Calculations on Ca<sub>3</sub>OSi (Pnma, No. 62) with LC-ωPBE yield a theoretical E<sub>g</sub> of 4.65 eV. Experiment gives Ca3OSi (Pnma) a band gap of 0.87 eV (powder, diffuse reflectance).
With DFT (PBEsol), we obtain for Zr2NiSbP (P63/mmc) a volume of 18.0 Å³/atom.
With hybrid DFT (HSE06), we obtain for O<sub>8</sub>VW<sub>3</sub> (Immm, No. 71) a net spin moment of 0.08 μB/atom.
With DFT (r2SCAN), we obtain for CaOF (C2/m) (+3.6% biaxial strain in the (001) plane, other dimensions held) an average in-plane stress (tensile positive) of 6.473 GPa.
With rVV10, we obtain for C<sub>2</sub>Cl<sub>2</sub>FNS (P2<sub>1</sub>2<sub>1</sub>2<sub>1</sub>, No. 19) (under biaxial strain of +2.4% in the (001) plane) a theoretical E<sub>g</sub>^dir of 3.496 eV.
With hybrid DFT (HSE06), we obtain for AgAu<sub>3</sub>Ga<sub>4</sub>O<sub>8</sub> (R-3m, No. 166) a theoretical E<sub>g</sub>^dir of 1.268 eV.
With SevenNet-0+D3(BJ) (machine-learned potential), we obtain for C5H7Cl2N5 (Pnma) a ΔE<sub>f</sub> of -0.31 eV/atom.
Calculations on B<sub>4</sub>NiPd<sub>7</sub> (Cm, No. 8) (under uniaxial strain of -0.8% in the [001] direction) with SOGGA yield a DOS near E<sub>F</sub> (about ±0.4 eV) of 0.294 states/eV per atom.